Simulation summary

an estimate of Ce³⁺'s light (r²SCAN+U ΔSCF and a learned potential's force constants, scaled to measurement) predicts that KYP2O7 (P21/m) has an estimated Eem (Ce³⁺, 5d→4f) of 3.79 eV. r2SCAN meta-GGA predicts that Be2PbSiP4 (I-4) has a density ρ of 4.19 g/cc, a decomposition energy (negative if stable) of 126 meV/atom and a cohesive energy per atom of 3.83 eV per atom. r2SCAN meta-GGA gives CoTi15S32 (R3m) a cell volume per atom of 19.4 Å³/atom. r²SCAN+U, at the excited state's structure gives SrAlSiN3 (Pmc21) a Ce³⁺ 5d-to-CB energy separation ΔE of 1.55 eV. r²SCAN+rVV10 predicts that the (112) surface of Sr3CdO (P4/mmm) has a work function of 2.54 eV. HSE06 hybrid DFT gives PdIn12V3O28 (P1) a computed energy band gap of 1.21 eV. r2SCAN meta-GGA gives CePdSb (P63/mmc) an E_form of -1.19 eV per atom. QSGW predicts that HgCd2Te3 (Cc) has an Eg^dir (QSGW) of 1.36 eV. r2SCAN meta-GGA predicts that Co3N (P6322) has a modulus of rigidity of 96 GPa and a tensile modulus of 248 GPa. derived from a search for surface states (r²SCAN) gives MgZrN2 (I41/amd) (remark: may differ on a face or cut of like energy) a semilocal Eg(surface)/Eg(bulk) of 67 %. r²SCAN+rVV10 predicts that Mg4Al (C2/m) has a density ρ of 1.97 g/cc, a decomposition energy (negative if stable) of 35 meV/atom, a cohesive energy per atom of 2.17 eV per atom and a N(EF) of 0.38 per eV per atom. r²SCAN+D4 predicts that La4N3 (R-3m) has a density ρ of 6.50 g/cc, a decomposition energy (negative if stable) of -8 meV/atom and a N(EF) of 0.36 per eV per atom. r2SCAN meta-GGA gives Pd15InBi4 (P4/mmm) a modulus of rigidity of 35 GPa and a tensile modulus of 98 GPa. r2SCAN meta-GGA gives Ho4GeSi3 (Pmm2) an E_form of -0.91 eV per atom. r2SCAN meta-GGA gives MgNi6Si4 (P-6m2) an E_form of -0.48 eV per atom. r2SCAN meta-GGA gives Cd15IrO8Te8 (P1) a modulus of rigidity of 15 GPa and a tensile modulus of 40 GPa.